Computed values

Q: What does rVV10 give for C6H10S6 (C2) (at 6 GPa)?
A: The atomic volume is 10.4 Å3/atom.

Task: estimate the LDA result for IrAgZnGa (F-43m).
Answer: atomic volume 14.0 Å3/atom

Q: What does r2SCAN give for monoclinic ordered Hf0.5Ti0.5MoO4 (#10)?
A: The atomic volume is 11.5 Å3/atom.

Task: estimate the TM result for tetragonal Ta2NiSi2 (#127).
Answer: atomic volume 14.1 Å3/atom

Task: estimate the MACE-MPA-0 (machine-learned potential) result for orthorhombic WNb2O6 (#21).
Answer: atomic volume 20.5 Å3/atom

Task: estimate the r2SCAN result for tetragonal TaW6Al (#123).
Answer: atomic volume 16.0 Å3/atom

Task: estimate the LDA result for hunchunite (Au2Pb) ((001) in-plane biaxial strain of -1.5%).
Answer: atomic volume 20.4 Å3/atom
Experiment gives unstrained Au2Pb (Fd-3m) a volume of 20.75 Å³/atom (diffraction).

Q: What does rVV10 give for chlorothiazide form I (C7H6ClN3O4S2) ((001) in-plane biaxial strain of +1%) (remark: doubtful: the cell isn't fully relaxed)?
A: The atomic volume is 11.4 Å3/atom.
As measured, unstrained C7H6ClN3O4S2 (P1) has a volume of 11.34 Å³/atom (130 K, diffraction).

Task: estimate the r2SCAN result for orthorhombic ZrCoNiZn (#22).
Answer: atomic volume 13.6 Å3/atom

Q: What does rVV10 give for triclinic V2MoSe6 (#2) (C2/m ordered phase)?
A: The atomic volume is 21.0 Å3/atom.

Task: estimate the r2SCAN result for tetragonal MnCu5As (#123).
Answer: atomic volume 13.7 Å3/atom

Q: What does MACE-MPA-0 (machine-learned potential) give for tetragonal Rb2MnBr4 (#139) (remark: not the ground state)?
A: The atomic volume is 36.3 Å3/atom.

Q: What does HSE06 give for tetragonal MnRh5Cu2 (#139) ((100) in-plane biaxial strain of -0.8%) (remark: doubtful)?
A: The atomic volume is 13.3 Å3/atom.

Task: estimate the r2SCAN result for monoclinic Cu4AlGa2BS8 (#5) ((001) in-plane biaxial strain of -0.5%).
Answer: atomic volume 17.2 Å3/atom

Q: What does PET-OMAD-S (machine-learned potential) give for tetragonal LiBa2PtO6 (#123) (P4/mmm site ordering, fraction of unlike pairs = 67%)?
A: The atomic volume is 13.1 Å3/atom.

Q: What does BLYP+D3 give for rhombohedral barium tin oxide (#148) (pressurized to 15 GPa)?
A: The atomic volume is 14.9 Å3/atom.
Measurements on BaSnO3 (Pm-3m) at ambient pressure find a volume of 13.87 Å³/atom (diffraction).

Q: What does MACE-MPA-0 (machine-learned potential) give for orthorhombic Ni3AuCu2Bi2 (#38)?
A: The atomic volume is 16.5 Å3/atom.

Task: estimate the LDA result for orthorhombic magnesium sulphide (#63).
Answer: atomic volume 18.9 Å3/atom
Measurements on MgS (Fm-3m) find a volume of 17.61 Å³/atom (diffraction).

Task: estimate the r2SCAN+rVV10 result for tetragonal Pt5GeP (#123).
Answer: atomic volume 15.1 Å3/atom

Task: estimate the optB88-vdW result for B2 WMo (Pm-3m) (+2% biaxial strain in the (001) plane).
Answer: atomic volume 16.3 Å3/atom

Task: estimate the MACE-MPA-0 (machine-learned potential) result for Co2WAl3 (P-4m2).
Answer: atomic volume 15.2 Å3/atom

Q: What does PBEsol give for trigonal AuPbBi (#156) ((0001) in-plane biaxial strain of +2%)?
A: The atomic volume is 28.5 Å3/atom.

Q: What does PBEsol give for tetragonal AgCo4 (#87) ((001) in-plane biaxial strain of -3%)?
A: The atomic volume is 11.4 Å3/atom.

Task: estimate the SevenNet-0 (machine-learned potential) result for tetragonal ordered Sr0.5Ca0.5AgF4 (#97).
Answer: atomic volume 15.2 Å3/atom

Task: estimate the PBEsol result for 21R-carborundum (pressurized to 2 GPa).
Answer: atomic volume 10.3 Å3/atom
As measured, SiC (P3m1) at ambient pressure has a volume of 10.34 Å³/atom (diffraction).

Q: What does MACE-MPA-0 (machine-learned potential) give for monoclinic CdFe3N4 (#7)?
A: The atomic volume is 11.1 Å3/atom.

Task: estimate the r2SCAN+D3(BJ) result for CaAt2 (P-3m1).
Answer: atomic volume 43.6 Å3/atom

Task: estimate the optB88-vdW result for triclinic C5H9NO3S (#1).
Answer: atomic volume 9.0 Å3/atom
Experiment gives it a volume of 9.70 Å³/atom (298 K, diffraction).

Q: What does PET-MAD-S 1.6+D3(BJ) (machine-learned potential) give for triclinic C8H9NOTe (#2) (pressurized to 1.5 GPa)?
A: The atomic volume is 9.7 Å3/atom.

Q: What does r2SCAN give for trigonal ordered Mg0.5Zn0.5SiO3 (#156)?
A: The atomic volume is 9.5 Å3/atom.

Q: What does PET-OMat-S (machine-learned potential) give for trigonal Ba2MnO3 (#164) (pressurized to 8 GPa)?
A: The atomic volume is 16.6 Å3/atom.
Experimentally, Ba2MnO3 (Cc) at ambient pressure has a volume of 17.88 Å³/atom (diffraction).

Task: estimate the BEEF-vdW result for monoclinic Ta2Ru3CrN6 (#12).
Answer: atomic volume 10.2 Å3/atom